{"compound": "IrRbSe2", "space_group": "P-3m1, No. 164", "method": "DFT-PBEsol", "lowest optical phonon at the zone centre (negative if imaginary) [cm⁻¹]": 66.57}
{"compound": "MnCrNb2", "space_group": "Fm-3m, No. 225", "method": "DFT (LDA)", "volume [Å³ per atom]": 13.8}
{"compound": "ordered Li0.5Na0.5AlS2", "space_group": "I-4, No. 82", "method": "G0W0+BSE", "refractive index at 589 nm with excitons": 2.146}
{"compound": "SiGe9", "space_group": "I-4m2", "system": "+0.8% uniaxial strain along [110]", "method": "DFT-PBEsol", "lowest optical phonon at the zone centre (negative if imaginary) [cm⁻¹]": 61.11}
{"compound": "Al2In3N4As", "space_group": "R3m, No. 160", "system": "-2% biaxial strain in the (10-10) plane", "method": "DFT-r2SCAN", "lowest optical phonon at the zone centre (negative if imaginary) [cm⁻¹]": 42.06}
{"compound": "ordered Zr0.5Ti0.5O2Br2", "space_group": "C2, No. 5", "method": "r²SCANh", "calculated band gap [eV]": 3.08}
{"compound": "K4OBrI", "space_group": "I4mm", "method": "SCAN+rVV10", "volume [Å³ per atom]": 32.0}
{"compound": "SnAgNaMgS4", "space_group": "I-4, No. 82", "system": "+1.6% uniaxial strain along [001]", "method": "WC", "calculated band gap [eV]": 1.38}
{"compound": "Sr2AuAl", "space_group": "R3m", "method": "DFT-r2SCAN", "density of states within about 0.2 eV of the Fermi level [states/eV per atom]": 0.794, "mean Fermi velocity [10⁵ m/s]": 3.931, "Drude plasma energy (mean over directions) [eV]": 3.568, "Drude plasma energy (in the basal plane) [eV]": 3.846, "resistivity times mean free path, ρλ (mean over directions) [10⁻¹⁶ Ω m²]": 20.23, "resistivity times mean free path, ρλ (in the basal plane) [10⁻¹⁶ Ω m²]": 18.76}
{"compound": "FeGeN2", "space_group": "P6_3/mmc, No. 194", "method": "DFT-HSE06", "energy of formation [eV per atom]": 0.51}
{"compound": "InYS2", "space_group": "P6_3/mmc, No. 194", "method": "DFT-PBEsol", "hole mass (harmonic mean over directions) [m_e]": 0.281, "shear modulus (Hill average) [GPa]": 26.54, "Young's modulus (Hill average) [GPa]": 67.19, "elastic constant C11 [GPa]": 80.51, "elastic constant C12 [GPa]": 27.43}
{"compound": "ordered Mg0.5Zn0.5Te", "space_group": "R3m, No. 160", "system": "-0.75% biaxial strain in the (0001) plane", "method": "DFT-PBEsol", "volume [Å³ per atom]": 30.2}
{"compound": "TaTi2CN2", "space_group": "Imm2, No. 44", "method": "PET-OMAD-S (machine-learned potential)", "lowest optical phonon at the zone centre (negative if imaginary) [cm⁻¹]": 168.9}
{"compound": "MoB", "space_group": "I41/amd", "system": "-0.8% biaxial strain in the (100) plane", "method": "MACE-MPA-0 (machine-learned potential)", "volume [Å³ per atom]": 10.3, "observed": "unstrained MoB (I41/amd): volume 10.23 Å³/atom (diffraction)"}
{"compound": "CuAgIn2S2Se2", "space_group": "P1", "method": "evGW0@r²SCAN", "calculated band gap [eV]": 0.39}
{"compound": "FeAuNi", "space_group": "I4mm", "method": "DFT-HSE06", "density of states within about 0.2 eV of the Fermi level [states/eV per atom]": 0.296, "spin polarisation near the Fermi level [%]": -36.25, "largest spin moment on one atom [μB]": 3.368}
{"compound": "cubic spinel V2CdO4", "method": "DFT-PBEsol", "remark": "not the ground state", "net moment [μB per atom]": 0.57}
{"compound": "W2MoAl", "space_group": "Ama2", "method": "DFT-r2SCAN", "lattice constant a [Å]": 4.984, "lattice constant b [Å]": 7.004, "lattice constant c [Å]": 7.004, "density [g/cm³]": 13.33, "mean distance to the nearest neighbour [Å]": 2.551}
{"compound": "GaAlAgLiS4", "space_group": "I-4, No. 82", "method": "PET-OMat-S (machine-learned potential)", "bulk modulus [GPa]": 54}
{"compound": "Pb2Si3C3", "space_group": "Pm, No. 6", "method": "DFT-r2SCAN", "volume [Å³ per atom]": 16.4}
{"compound": "PbSi5C6", "space_group": "P31m, No. 157", "method": "DFT-HSE06", "remark": "doubtful", "mean electron mass [electron masses]": 0.37}
{"compound": "Ga3Co2Mn", "space_group": "P4/mmm, No. 123", "method": "DFT-HSE06", "density of states within about 0.2 eV of the Fermi level [states/eV per atom]": 0.243, "spin polarisation near the Fermi level [%]": -16.40, "largest spin moment on one atom [μB]": 4.248}
{"compound": "CdFeCs2C6N6", "space_group": "Fm-3m, No. 225", "system": "at 4 GPa", "method": "DFT-HSE06", "lattice constant a [Å]": 10.54, "density [g/cm³]": 3.348, "mean distance to the nearest neighbour [Å]": 1.597, "shortest distance from N to its first shell of neighbours [Å]": 1.163, "longest distance from N to its first shell of neighbours [Å]": 1.163, "change in volume [%]": -6.514}
{"compound": "zircon-type VScO4", "space_group": "I4_1/amd, No. 141", "method": "DFT-PBEsol", "remark": "without LO-TO splitting", "top optical phonon [cm⁻¹]": 922, "observed": "highest zone-centre phonon 914.2 cm⁻¹ (powder, Raman)"}